| formula | symmetry | system | functional | remark | result | observed |
|---|---|---|---|---|---|---|
| In4Te2SeS | Cm | sheet, 1 layer | LDA | doubtful | electron affinity 4.31 eV | - |
| orthorhombic SnSe | Pnma | isolated sheet, 4 ML | HSE06@PBE | - | theoretical smallest direct gap 1.308 eV | bulk SnSe (orthorhombic (GeS-type, Pnma)): smallest direct gap = 1.07 eV (single crystal, 20 K, photoreflectance) |
| rock-salt PbSe | Fm-3m | (001) surface, 15.3 Å film | PBEsol | - | electron affinity 3.86 eV | PbSe (Fm-3m): electron affinity = 4.2 eV |
| lithium scandium tantalum sulfide LiScTaS₄ | P2/m | - | PBE | - | density of states within about 0.4 eV of the Fermi level 0.270 states/eV per atom | - |
| titanium vanadium oxide TiVO₄ | Cmmm | - | SevenNet-l3i5 (machine-learned potential) | - | volume 10.5 Å³ per atom | - |
| γ-LiAlO₂ | - | - | HSE06@PBE | - | theoretical widest gap near the Fermi level 6.428 eV; theoretical gap between filled and empty levels 6.428 eV | - |
| BiSb3Se3Te3 | Cm | P substituting for Se (next to 3 Bi and 3 Sb), 1 in 9 | PBEsol+D3 | - | theoretical gap between filled and empty levels 0.000 eV | - |
| anti-CdI2-type Ti₂O(112̄0) slab | - | slab thickness = 7.4 Å | PBE | - | mean distance to the nearest neighbour 2.034 Å; distance between the film's outermost nuclei 5.779 Å; shortest distance between two atoms 1.969 Å | - |